First-principles data

Zn₅Mg₂O₇ (space group R3m, rhombohedral), -0.5% biaxial strain in the (10-10) plane
functional: DFT (PBEsol)
mean atomic volume: 11.8 Å³/atom

Cu12Sn3Sb (space group Pmm2), +0.75% biaxial strain in the (001) plane
functional: DFT (PBE)
mean atomic volume: 14.8 Å³/atom

Ni₇CoGe₄Si₄ (space group Pm, monoclinic)
functional: SevenNet-0 (machine-learned potential)
mean atomic volume: 12.8 Å³/atom

Cu₂CeSiGe (space group I4mm, tetragonal), -1.6% biaxial strain in the (100) plane
functional: DFT (PBEsol)
mean atomic volume: 15.9 Å³/atom

FeMn₂Rb₂O₄ (space group C2/c, monoclinic)
functional: PBE+U
mean atomic volume: 17.0 Å³/atom

MnBr₂ (space group C2/m, monoclinic)
functional: rev-vdW-DF2
mean atomic volume: 26.2 Å³/atom

AlFe₃B (space group Pm3̄m, cubic)
functional: DFT (PBE)
mean atomic volume: 11.1 Å³/atom

spinel WNa₂O₄, +1.6% biaxial strain in the (001) plane
functional: MACE-MPA-0 (machine-learned potential)
mean atomic volume: 14.6 Å³/atom
experiment: unstrained WNa2O4 (Fd-3m): volume = 13.59 Å³/atom (298 K, diffraction)

NiMnH₄ (space group P4/mmm, tetragonal)
functional: DFT (PBEsol)
mean atomic volume: 5.6 Å³/atom

GeSi₃ (space group R3m, rhombohedral), -1% biaxial strain in the (0001) plane
functional: DFT-LDA
mean atomic volume: 19.7 Å³/atom

Ru₃Cr₃P₂ (space group Pm, monoclinic)
functional: DFT (PBEsol)
mean atomic volume: 12.4 Å³/atom

ZrN (space group P63/mmc)
functional: PET-OMat-S (machine-learned potential)
mean atomic volume: 12.1 Å³/atom
experiment: ZrN (Fm-3m): volume = 11.99 Å³/atom (diffraction)

Cu₄GeSiO₈ (space group P3m1, trigonal)
functional: SevenNet-l3i5 (machine-learned potential)
mean atomic volume: 11.0 Å³/atom

MoZrSi (space group P6̄2m, hexagonal), at 3 GPa
functional: DFT (PBEsol)
mean atomic volume: 16.2 Å³/atom

Zn₂Ni₇CoLa₂ (space group P6̄m2, hexagonal), +3% biaxial strain in the (0001) plane
functional: PET-OMat-S (machine-learned potential)
mean atomic volume: 15.4 Å³/atom

SnSi₃ (space group R3m, rhombohedral)
functional: r2SCAN meta-GGA
mean atomic volume: 23.5 Å³/atom

rhombohedral double perovskite TaBiBa₂O₆, -2% biaxial strain in the (0001) plane
functional: MACE-MPA-0 (machine-learned potential)
mean atomic volume: 16.0 Å³/atom

cubic ZnS, -1.5% biaxial strain in the (001) plane
functional: DFT (PBE)
mean atomic volume: 19.8 Å³/atom
experiment: unstrained ZnS (F-43m): volume = 19.09 Å³/atom (diffraction)

NiRu₂Ge₂Si (space group P3m1, trigonal), at 3 GPa
functional: PET-OMAD-S (machine-learned potential)
mean atomic volume: 12.6 Å³/atom

Fe3NiP4 (space group Pm)
functional: DFT (PBEsol)
mean atomic volume: 11.2 Å³/atom

1:2 ordered perovskite Nb₂MgBa₃O₉
functional: revPBE
mean atomic volume: 14.4 Å³/atom
experiment: volume = 13.65 Å³/atom (diffraction)

spinel Rh₂MgO₄, -1% biaxial strain in the (111) plane
functional: MACE-MPA-0 (machine-learned potential)
mean atomic volume: 11.5 Å³/atom
experiment: unstrained Rh2MgO4 (Fd-3m): volume = 11.08 Å³/atom (diffraction)

Sr2Mn2SiGe (space group Pmm2)
functional: DFT (PBEsol)
mean atomic volume: 23.9 Å³/atom

Ni₂ZrCoSi₄ (space group Pm, monoclinic)
functional: PW91
mean atomic volume: 13.6 Å³/atom

PbHgPt (space group Imma, orthorhombic)
functional: DFT (PBE)
remark: doubtful: it relaxed to a cell whose proportions differ from the given one's by over 8%
mean atomic volume: 22.5 Å³/atom

TiZrPb₂O₆ (space group P4mm, tetragonal)
functional: DFT (PBE)
mean atomic volume: 14.4 Å³/atom

ZrSi (space group Cmmm, orthorhombic)
functional: DFT (PBEsol)
mean atomic volume: 17.5 Å³/atom
experiment: ZrSi (Cmcm): volume = 17.49 Å³/atom (diffraction)

Ti3Ta3Al2C4 (space group P-3m1)
functional: MACE-MPA-0 (machine-learned potential)
mean atomic volume: 12.9 Å³/atom

SnGaCa₂ (space group Amm2, orthorhombic)
functional: rev-vdW-DF2
mean atomic volume: 28.8 Å³/atom

Ga₂LuLaO₆ (space group I4̄2m, tetragonal)
functional: DFT (PBEsol)
mean atomic volume: 11.1 Å³/atom

trigonal Se
functional: DFT-LDA
remark: doubtful: it relaxed to a cell whose proportions differ from the given one's by over 8%
mean atomic volume: 23.1 Å³/atom
experiment: volume = 27.26 Å³/atom (diffraction)

MnNaO₂ (space group P1̄, triclinic)
functional: CHGNet 0.3.0 (machine-learned potential)
mean atomic volume: 11.3 Å³/atom
experiment: MnNaO2 (C2/m): volume = 10.70 Å³/atom (diffraction)